DFT results

compound	space group	theory	remark	net magnetization [μ_B/atom]	measured
LaP2	P2_1/c	r2SCAN+rVV10	-	0.00	-
full-Heusler Co2TiGe	-	r2SCAN	-	0.50	saturation moment per atom 0.485 μB (L2_1 Heusler, 5 K, SQUID magnetometry)
LaOS	Cmce	r2SCAN	-	0.00	-
K2PdCl4	P4/mmm	r2SCAN+rVV10	-	0.00	-
CaCuOCl	Cmcm	r2SCAN	-	0.00	-
Nb2Sn5	F222	r2SCAN+rVV10	-	0.00	-
CsZn2AlS4	Ima2	r2SCAN+rVV10	-	0.00	-
Ca25Mg2O27	R-3m	r2SCAN+rVV10	-	0.00	-
BaAl2Te4	P4/nbm	r2SCAN+rVV10	-	0.00	-
CuReO4	Cmcm	r2SCAN+rVV10	-	0.00	-
PrMg	Pm-3m	r2SCAN	4f moments left out	0.00	-
LaGaGeO5	Pbam	r2SCAN	-	0.00	-
Li2Ce4N4S3	R3m	r2SCAN+rVV10	-	0.00	-
ZrTiO2	P-6	r2SCAN	-	0.00	-
KAg2TaS4	I-42m	r2SCAN+rVV10	-	0.00	-
LiAuO2	C2/m	r2SCAN	-	0.00	-
Ba3PdO	R-3	r2SCAN+rVV10	-	0.00	-
ZnCo2Al2O7	R3m	r2SCAN	-	0.00	-
LaAlGe	I41md	r2SCAN	-	0.00	-
ScRh3B	Pm-3m	r2SCAN+rVV10	-	0.00	-
Cs2PdCl4	I4/mmm	r2SCAN+rVV10	-	0.00	-
K2NiF4-type Rb2ZnF4	-	r2SCAN	-	0.00	-
Ti3Nb2Ge3	Cm	r2SCAN	-	0.00	-
NaOH	Pnma	r2SCAN	-	0.00	-